First-principles data

PBEsol predicts that the (11-20) surface of RaWF6 (R-3m) (11.4 Å film) has a workfunction of 3.5 eV.
r2SCAN predicts that Fe(Cd) in stannite-type Cu₂CdSnTe₄ (site fraction 1/4) has a cell parameter a of 6.225 angstrom, a c-axis length of 12.29 angstrom, an average distance from the impurity site to the 4 nearest atoms of 2.640 angstrom and a relative change in volume per atom of -1.578 %.
PBEsol predicts that v(Cu)⁰ in Ra₂CuPoO₆ (Fm3̄m, cubic) (40 atoms per supercell) has a density of states N(E) averaged over approximately EF ± 0.4 eV of 0.511 states/eV per atom.
rVV10 predicts that SbTeCl (P3m1, trigonal) has a computed maximum gap around the Fermi energy of 0.728 eV and a computed energy gap between occupied and unoccupied states of 0.728 eV.
SCAN+rVV10 gives the (001) surface of SrSnF6 (Fm-3m) (17.5 Å film) a VBM depth below vacuum of 9.5 eV.
PBEsol gives BaSi4O9 (P-6c2) a computed maximum gap around the Fermi energy of 4.461 eV and a computed energy gap between occupied and unoccupied states of 4.461 eV.
PET-OMat-S (machine-learned potential) gives CuCd₂GaS₄ (I4̄2m, tetragonal) a ΔEf of -0.6 eV/atom.
r2SCAN gives Ca₃Ag₂Ga (P4/mmm, tetragonal) a cell parameter a of 3.616 angstrom and a c-axis length of 11.36 angstrom.
vdW-DF2 predicts that Br(S) (site 2 of 3) in V₅S₈ (C2/m, monoclinic) (site fraction 1/16) (remark: doubtful: the moment doesn't fit the electron count, so bands are partly filled on this k-mesh) has a net μ_spin per cell of 9.14 Bohr magnetons and a max. atomic spin moment ms of 1.642 Bohr magnetons.
HSE06 predicts that Na(Si) in Ni₃Si (Pm3̄m, cubic) (site fraction 1/8) (remark: doubtful: the cells may be in different spin or electronic states, so their differences needn't come from the stated change) has a density of states N(E) averaged over approximately EF ± 0.4 eV of 0.194 states/eV per atom.
MS-B86bl gives Au(Mo) in D019 MoCo₃ (site fraction 1/6) a density of states N(E) averaged over approximately EF ± 0.4 eV of 0.826 states/eV per atom, a spin polarization near EF of -17.59 %, a net μ_spin per cell of 14.92 Bohr magnetons and a max. atomic spin moment ms of 1.185 Bohr magnetons.
LDA gives ordered Zr₀.₇₅Ti₀.₂₅As (P3m1, trigonal) (remark: doubtful: it includes the strain energy of another functional's geometry) a ΔEf of -1.2 eV/atom.
r2SCAN gives K₃YCl₆ (R3̄, rhombohedral) a cell volume per atom of 32 A^3/atom.
PET-OMAD-S (machine-learned potential) gives Cu4Si2Te3Se3 (P1) a Hill-averaged shear modulus GH of 26.20 GPa, a modulus of elasticity (Hill average) of 69.19 GPa, a maximum zone-centre phonon frequency ω_max of the modelled cell of 387.9 cm^-1, an excess enthalpy over a mechanical mixture of Cc Cu₂SiSe₃ and Cc Cu₂SiTe₃ of 11.74 meV/atom, a Poisson's ratio (Voigt–Reuss–Hill average) of 0.321 and an isotropic aggregate VP of 4.190 km s⁻¹.
HSE06 predicts that Zr₂Pt₂GeSi (R3m, rhombohedral) has a bulk modulus K of 166 GPa.
PET-OMat-S (machine-learned potential) gives a (110)-oriented HgSb₂ surface (I4₁/amd, tetragonal) (t_film = 8.2 Å) a surface energy per unit area of 0.0 J m-2.
PBEsol predicts that Fe(In) (site 2 of 2) in InSb-IV (Cmcm, orthorhombic) (site fraction 1/12) has a cell parameter a of 5.964 angstrom, a b-axis lattice constant of 6.182 angstrom, a c-axis length of 17.23 angstrom, an average distance from the impurity site to the 8 nearest atoms of 3.055 angstrom and a relative change in volume per atom of -2.814 %.
r2SCAN predicts that P(O) (next to 3 Li and 3 Nb) in cation-ordered rocksalt Li₃NbO₄ (site fraction 1/16) has a net μ_spin per cell of 1 Bohr magnetons and a max. atomic spin moment ms of 0.319 Bohr magnetons.
r2SCAN predicts that Hf(Bi) in a sheet of NiBi₂F₈ (site fraction 1/6) (remark: not the ground state) has a VBM depth below vacuum of 4.3 eV.
OFR2 gives NbIr₃ (R3̄m, rhombohedral) a density of states N(E) averaged over approximately EF ± 0.4 eV of 0.426 states/eV per atom.
optB88-vdW gives a (100)-oriented Ca₃Ir₄Sn₄ surface (I4̄3m, cubic) (t_film = 8.0 Å) a workfunction of 4.4 eV.
PBEsol gives Ge(Ga) in LaGaAl (P6₃/mmc, hexagonal) (site fraction 1/8) a density of states N(E) averaged over approximately EF ± 0.4 eV of 0.635 states/eV per atom.
r2SCAN gives alpha-PbO2-type SnO₂ a computed Eg of 2.0 eV. In the lab, SnO2 (Pbcn) shows a band gap of 3.74 eV (film, optical transmission).
r2SCAN gives a (010)-oriented GaO surface (Immm, orthorhombic) (t_film = 7.9 Å) a CBM depth below vacuum of 3.0 eV.